Simulation summary

WMo3S8 (space group P-6m2) by rVV10 -> cell volume per atom 18.6 Å³ per atom
ordered Ba0.5Sr0.5CaZnTe3 (space group Amm2, orthorhombic) by HSE06 -> cell volume per atom 33.0 Å³ per atom
Ge3S2BrCl (space group Cm) by PBEsol -> cell volume per atom 24.0 Å³ per atom
Hg2Pb5S4Se3 (space group R3m, rhombohedral) by PET-OMat-S (machine-learned potential) -> cell volume per atom 26.9 Å³ per atom
Si7C (space group Pmm2, orthorhombic) by Tersoff (force field) -> cell volume per atom 17.0 Å³ per atom
SrMg2Pt (space group R3m, rhombohedral) by r2SCAN+SOC -> cell volume per atom 26.2 Å³ per atom
InGa2P3 (space group I-4m2, tetragonal), -3% equibiaxial strain in (001) by PBEsol -> cell volume per atom 21.0 Å³ per atom
NaLuPoTe (space group P3m1, trigonal), (3,3) superlattice by r2SCAN+D3(BJ)-ATM+SOC -> cell volume per atom 31.1 Å³ per atom
Cr2FeAl (space group Pmmm), +2.4% biaxial strain in the (001) plane by PBEsol (remark: doubtful) -> cell volume per atom 11.9 Å³ per atom
B3As2Sb (space group Imm2, orthorhombic), +2.4% equibiaxial strain in (010) by PET-OMat-S (machine-learned potential) -> cell volume per atom 16.0 Å³ per atom
TaNbPd (space group P4/nmm, tetragonal) by AM05 -> cell volume per atom 16.5 Å³ per atom
Sb4Se3 (space group R-3m), at 1 GPa by rVV10 -> cell volume per atom 28.9 Å³ per atom
Zr5Co4Cu (space group P4/mmm) by PET-OMat-S (machine-learned potential) -> cell volume per atom 16.4 Å³ per atom
smithsonite (ZnCO3), -3% equibiaxial strain in (11-20) by r2SCAN -> cell volume per atom 9.0 Å³ per atom [experiment: unstrained ZnCO3 (R-3c): volume = 9.39 Å³/atom (diffraction)]
B3PAsSb (space group P3m1) by PET-MAD-S 1.6 (machine-learned potential) -> cell volume per atom 14.4 Å³ per atom
Ba4Ge3O10 (space group I4/mmm, tetragonal) by r2SCAN -> cell volume per atom 13.2 Å³ per atom
LiMgSeI (space group R3m, rhombohedral) by PET-OMat-S (machine-learned potential) -> cell volume per atom 29.4 Å³ per atom
Sc2TiInO (space group P4/mmm, tetragonal) by SevenNet-0 (machine-learned potential) (remark: doubtful: it relaxed to a cell whose proportions differ from the given one's by over 8%) -> cell volume per atom 17.0 Å³ per atom
MgSc2CSb (space group P4/mmm, tetragonal) by optB86b-vdW -> cell volume per atom 17.9 Å³ per atom
Fe4Pt5 (space group I4/mmm, tetragonal) by PBEsol -> cell volume per atom 13.7 Å³ per atom
Hf2ZrMoSi2 (space group Fmm2) by optB86b-vdW -> cell volume per atom 17.4 Å³ per atom
WPt2 (space group Immm), at 8 GPa by PBEsol -> cell volume per atom 14.6 Å³ per atom
CdSnAsSb (space group R3m, rhombohedral), +3% [0001] uniaxial strain by PBEsol+D3(BJ) -> cell volume per atom 30.4 Å³ per atom
ordered In0.5Ga0.5S0.5Se0.5 (space group P3m1, trigonal) by r2SCAN+D3(BJ) -> cell volume per atom 25.3 Å³ per atom